Formula  Space group  Case  Theory  Remark  Result  measured
VNCl$_{4}$  No. 2  neutral Cl-on-N antisite defect, 36-atom supercell  DD-r²SCANH  -  calculated widest band gap in the vicinity of the Fermi level 3.439 eV; calculated HOMO-LUMO gap 3.439 eV; total magnetic moment per cell 2 Bohr magnetons; largest local magnetic moment (spin contribution) 1.807 Bohr magnetons  -
copper sulfate  -  isolated sheet  r2SCAN  -  calculated widest band gap in the vicinity of the Fermi level 3.225 eV; calculated HOMO-LUMO gap 1.215 eV  -
K$_{2}$NaFeO$_{3}$  No. 67  -  PBEsol  -  calculated widest band gap in the vicinity of the Fermi level 1.600 eV; calculated HOMO-LUMO gap 1.600 eV  -
CsKMg2Sb2  P4mm  neutral Sb vacancy (site 2 of 2), 24-atom cell  MS-B86bl  -  calculated widest band gap in the vicinity of the Fermi level 0.775 eV; calculated HOMO-LUMO gap 0.000 eV  -
beta-lithium orthotantalate  No. 15  -  B1WC  -  calculated widest band gap in the vicinity of the Fermi level 6.107 eV; calculated HOMO-LUMO gap 6.107 eV  smallest direct gap 4.85 eV (diffuse reflectance)
Rb$_{4}$PbBr$_{6}$  No. 167  neutral Rb vacancy (6-fold site), 44-atom supercell  HSE06  doubtful: the k-mesh, or the interpolation on it, may be too coarse  calculated widest band gap in the vicinity of the Fermi level 4.473 eV  -
GaBAs2  I-42d  -  HSE06  -  calculated widest band gap in the vicinity of the Fermi level 1.492 eV; calculated HOMO-LUMO gap 1.492 eV  -
CdZnS$_{2}$  No. 8  Ga substitutional on Cd (site 1 of 2), 1 out of 8  LDA  -  calculated widest band gap in the vicinity of the Fermi level 1.310 eV; calculated HOMO-LUMO gap 0.000 eV  -
GaAl$_{3}$As$_{3}$Sb  No. 38  In substitutional on Ga, with 25% indium  PBEsol  -  calculated widest band gap in the vicinity of the Fermi level 0.225 eV; calculated HOMO-LUMO gap 0.225 eV  -
Y2MnSe4  I41/amd  Fe substituting for Mn, 1 in 4  HSE06  doubtful  calculated widest band gap in the vicinity of the Fermi level 1.611 eV; calculated HOMO-LUMO gap 1.611 eV  -
Ga$_{6}$Al$_{9}$As$_{2}$P$_{10}$Sb$_{3}$  No. 1  two widely spaced dopants  r2SCAN  -  calculated widest band gap in the vicinity of the Fermi level 1.134 eV; calculated HOMO-LUMO gap 1.134 eV  -
orthorhombic lanthanum yttrium oxide  -  Sr substitutional on Y, 1 out of 8  r2SCAN  -  calculated widest band gap in the vicinity of the Fermi level 4.931 eV; calculated HOMO-LUMO gap 0.000 eV  -
tin telluride  No. 62  -  r²SCANh  -  calculated widest band gap in the vicinity of the Fermi level 0.708 eV; calculated HOMO-LUMO gap 0.708 eV  SnTe (Fm-3m): band gap 0.3 eV (0 K)
InGa$_{2}$Al$_{5}$P$_{8}$  No. 6  neutral P vacancy (site 6 of 8), 32-atom supercell  HSE06  doubtful  calculated widest band gap in the vicinity of the Fermi level 0.819 eV; total magnetic moment per cell 0.500 Bohr magnetons; largest local magnetic moment (spin contribution) 0.069 Bohr magnetons  -
Ba2Cd2As3  C2/m  neutral As vacancy (8-fold site), 42-atom cell  HSE06  -  calculated widest band gap in the vicinity of the Fermi level 0.566 eV; calculated HOMO-LUMO gap 0.000 eV  -
CsK2Au3Sb2  R-3m  Rb substituting for Cs, 1 in 4  DD-r²SCANH  -  calculated widest band gap in the vicinity of the Fermi level 1.628 eV; calculated HOMO-LUMO gap 1.628 eV  -
Mg$_{2}$VO$_{3}$  No. 71  -  r²SCAN+rVV10  -  calculated widest band gap in the vicinity of the Fermi level 2.121 eV; calculated HOMO-LUMO gap 2.121 eV  -
KLiRhF6  P312  neutral F vacancy, 27-atom cell  HSE06  -  calculated widest band gap in the vicinity of the Fermi level 1.951 eV; calculated HOMO-LUMO gap 1.022 eV; total magnetic moment per cell 2 Bohr magnetons; largest local magnetic moment (spin contribution) 0.689 Bohr magnetons  -
AgInS2  R3m  neutral S vacancy (6-fold site), 28-atom cell  HSE06  -  calculated widest band gap in the vicinity of the Fermi level 1.377 eV; calculated HOMO-LUMO gap 1.377 eV  undoped AgInS2 (chalcopyrite, I-42d): band gap 1.88 eV (300 K, direct)
Ga$_{2}$GeO$_{5}$  No. 58  Nb substitutional on Ge, 1 out of 4  HSE06  -  calculated widest band gap in the vicinity of the Fermi level 3.741 eV; calculated HOMO-LUMO gap 0.680 eV; total magnetic moment per cell 1 Bohr magnetons  -
In$_{2}$SnS$_{5}$  No. 1  -  HSE06  -  calculated widest band gap in the vicinity of the Fermi level 2.501 eV; calculated HOMO-LUMO gap 2.501 eV  -
MgScCrS4  Imma  neutral Cr-on-Mg antisite, 28-atom cell  mTASK  -  calculated widest band gap in the vicinity of the Fermi level 0.293 eV; calculated HOMO-LUMO gap 0.196 eV  -
Ga$_{8}$P$_{7}$As  No. 1  neutral Ga vacancy (site 5 of 8), 32-atom supercell  RS-DDH  -  calculated widest band gap in the vicinity of the Fermi level 1.519 eV; calculated HOMO-LUMO gap 0.000 eV  -
Ag2GaAlSe4  I-4  neutral Ag-on-Ga antisite, 32-atom cell  r2SCAN  -  calculated widest band gap in the vicinity of the Fermi level 1.210 eV; calculated HOMO-LUMO gap 0.000 eV  -